DFT results

According to MACE-MPA-0 (machine-learned potential), orthorhombic Ga4Zn2InMgBa2 [C222] has a volume of 24.4 Å³ per atom.

At the SCAN level, tetragonal Ni-Cu-In compound Ni2CuIn [P4/mmm] shows a volume of 12.7 Å³ per atom.

According to PET-OMat-S (machine-learned potential), Mo2N [Pmmn] has a volume of 12.1 Å³ per atom. Experiment gives Mo2N (I41/amd) a volume of 11.76 Å³/atom (diffraction).

At the LDA+U level, KFe2IO6 [R3] shows a net magnetic moment of 0.00 μB per atom.